rVV10 predicts that TaPtSe4 (P2/m) has a volumetric mass density of 8.151 g/cm^3, an avg. NN distance rNN of 2.601 Å, a unit cell dimension a of 5.925 Å, a unit-cell parameter b of 3.710 Å, a unit-cell parameter c of 6.412 Å and a conventional unit-cell parameter β of 90.16 deg.

r2SCAN gives rhombohedral Nb3W (R-3m) a volumetric mass density of 11.08 g/cm^3, an avg. NN distance rNN of 2.820 Å, a unit cell dimension a of 9.206 Å, a unit-cell parameter c of 2.833 Å and a mean bond length between the Nb site and its 8 nearest neighbours of 2.823 Å.

PBEsol gives orthorhombic Al4NiAu (Cccm) a volumetric mass density of 6.567 g/cm^3, an avg. NN distance rNN of 2.547 Å, a unit cell dimension a of 5.016 Å, a unit-cell parameter b of 8.647 Å, a unit-cell parameter c of 8.479 Å and a mean bond length between the Ni site and its 10 nearest neighbours of 2.555 Å.

r2SCAN gives rhombohedral ZnPbSe2 (R-3m) a volumetric mass density of 7.534 g/cm^3, an avg. NN distance rNN of 2.799 Å, a unit cell dimension a of 4.026 Å, a unit-cell parameter c of 20.28 Å and a mean bond length between the Zn site and its 6 nearest neighbours of 2.715 Å.

PBEsol gives tetragonal NbTaTiSi3 (I4mm) a volumetric mass density of 6.852 g/cm^3, an avg. NN distance rNN of 2.522 Å, a unit cell dimension a of 3.596 Å, a unit-cell parameter c of 15.22 Å and a mean bond length between the Si site and its 6 nearest neighbours of 2.541 Å.

PBEsol gives CdHgSe2 (P-4m2) a volumetric mass density of 6.827 g/cm^3, an avg. NN distance rNN of 2.645 Å, a unit cell dimension a of 4.333 Å, a unit-cell parameter c of 6.103 Å and a shortest interatomic distance involving Hg of 2.660 Å.

PBEsol gives Li2SrCdSb2 (Pmc21) a volumetric mass density of 5.010 g/cm^3, an avg. NN distance rNN of 2.901 Å, a unit cell dimension a of 4.604 Å, a unit-cell parameter b of 8.321 Å, a unit-cell parameter c of 7.917 Å and a mean radius of the first coordination shell around the lithium site of 3.396 Å.

LDA predicts that CdZnO2 (P3m1) has a volumetric mass density of 6.484 g/cm^3, an avg. NN distance rNN of 1.994 Å, a unit cell dimension a of 3.331 Å, a unit-cell parameter c of 5.590 Å and a mean bond length between the Cd site and its 4 nearest neighbours of 2.147 Å.

rev-vdW-DF2 gives rhombohedral ordered PbSi1.5Ge0.5C2 (R3m) a volumetric mass density of 6.654 g/cm^3, an avg. NN distance rNN of 2.050 Å, a unit cell dimension a of 3.215 Å, a unit-cell parameter c of 51.78 Å and a mean radius of the first coordination shell around the lead site of 2.258 Å.

PBE+D3(BJ) predicts that trigonal Mo3TiS7Se (P3m1) has a volumetric mass density of 4.980 g/cm^3, an avg. NN distance rNN of 2.414 Å, a unit cell dimension a of 3.198 Å, a unit-cell parameter c of 24.07 Å and a mean bond length between the Ti site and its 6 nearest neighbours of 2.399 Å.

LDA gives ZrHf3O8 (P2/m) a volumetric mass density of 8.565 g/cm^3, an avg. NN distance rNN of 2.062 Å, a unit cell dimension a of 4.787 Å, a unit-cell parameter b of 3.192 Å, a unit-cell parameter c of 9.576 Å and a conventional unit-cell parameter β of 90.06 deg.

PBE gives tetragonal Bi2DyO4Br (P4/mmm) a volumetric mass density of 8.350 g/cm^3, an avg. NN distance rNN of 2.433 Å, a unit cell dimension a of 3.921 Å, a unit-cell parameter c of 9.370 Å and a mean bond length between the Br site and its 20 nearest neighbours of 3.725 Å. In experiments on Bi2DyO4Br (P4/mmm), a = 3.875, c = 9.15 Å (powder X-ray diffraction).

PBE predicts that rhombohedral CrTiC (R3m) has a volumetric mass density of 5.428 g/cm^3, an avg. NN distance rNN of 2.009 Å, a unit cell dimension a of 2.985 Å, a unit-cell parameter c of 13.30 Å and a mean bond length between the Cr site and its 3 nearest neighbours of 1.952 Å.

PBE+D3(BJ) gives rhombohedral ordered InSe0.5S0.5 (R3m) a volumetric mass density of 5.143 g/cm^3, an avg. NN distance rNN of 2.592 Å, a unit cell dimension a of 3.949 Å and a mean bond length between the In site and its 4 nearest neighbours of 2.640 Å.

PBEsol predicts that HgCdTe2 (R-3m) has a volumetric mass density of 8.688 g/cm^3, an avg. NN distance rNN of 2.997 Å, a unit cell dimension a of 4.243 Å, a unit-cell parameter c of 20.90 Å and a mean bond length between the Hg site and its 6 nearest neighbours of 3.023 Å.

PBEsol predicts that cubic AlNaCs2Cl6 (Fm-3m) has a volumetric mass density of 3.301 g/cm^3, an avg. NN distance rNN of 2.634 Å, a unit cell dimension a of 10.21 Å and a mean bond length between the Al site and its 6 nearest neighbours of 2.334 Å.